{"compound": "rutile-type zirconium(IV) oxide", "method": "HSE06", "mean atomic volume [A^3/atom]": 12.8, "measured": "ZrO2 (P21/c): volume 11.74 Å³/atom (diffraction)"}
{"compound": "GaPdZr", "space_group": "P63/mmc", "method": "r2SCAN", "mean atomic volume [A^3/atom]": 17.0}
{"compound": "CuAsSe", "space_group": "Pnma", "method": "r2SCAN", "mean atomic volume [A^3/atom]": 21.4, "measured": "CuAsSe (Pbcn): volume 21.29 Å³/atom (diffraction)"}
{"compound": "YLuCr2O8", "space_group": "Pmma", "system": "2 + 2 superlattice", "method": "PBEsol", "total magnetic moment per atom [Bohr magnetons per atom]": 0.17}
{"compound": "Sb2SSe2", "system": "freestanding sheet, bilayer, parallel stacking, Se over Se", "method": "HSE03", "calculated direct gap E_g,dir [eV]": 0.829}
{"compound": "zinc blende Si0.5Ge0.5", "method": "WC", "mean atomic volume [A^3/atom]": 21.4}
{"compound": "BiRh2SbS2", "space_group": "P21", "system": "2/2 superlattice", "method": "r2SCAN", "mean atomic volume [A^3/atom]": 19.2}
{"compound": "Co2Rh2RuAg", "space_group": "Pmm2", "system": "1/1 superlattice", "method": "TM", "total magnetic moment per atom [Bohr magnetons per atom]": 0.78}
{"compound": "NbScN2", "space_group": "R3m", "method": "PET-MAD-S 1.6 (machine-learned potential)", "formation energy from the elements [eV atom⁻¹]": -1.80}
{"compound": "ZnMg2As2", "space_group": "P3m1", "method": "r2SCAN", "strong-absorption onset (α = 10 μm⁻¹) [eV]": 2.260, "reflectance at 589 nm [%]": 37.02, "index of refraction n for 589 nm light": 4.093, "extinction coefficient k at 589 nm": 0.230, "index of refraction n for 193 nm light": 1.200, "extinction coefficient k at 193 nm": 2.612}
{"compound": "AuPdTi", "space_group": "Cmme", "system": "2/2 superlattice", "method": "LDA", "remark": "doubtful: it includes the strain energy of another functional's geometry", "formation energy from the elements [eV atom⁻¹]": -0.60}
{"compound": "RhNiCs2S4", "space_group": "P2/m", "system": "1/1 superlattice", "method": "PET-OMat-S (machine-learned potential)", "mean atomic volume [A^3/atom]": 22.5}